DFT results

DFT (PBEsol) predicts that monoclinic MoNbPt2 (No. 6) (-2% (001) biaxial strain) has a mean atomic volume of 15.2 Å3/atom. PET-OMat-S (machine-learned potential) gives GeFe2O4 (Fd-3m) (+1.5% biaxial strain in the (111) plane) a mean atomic volume of 11.2 Å3/atom. Experimentally, unstrained GeFe2O4 (Fd-3m) has a volume of 10.63 Å³/atom (diffraction). r2SCAN+rVV10 predicts that monoclinic GaN6Sc4Y (No. 8) has a mean atomic volume of 11.7 Å3/atom. PET-OMat-S+D3(BJ) (machine-learned potential) predicts that InGa3N4 (Amm2) has a mean atomic volume of 12.5 Å3/atom.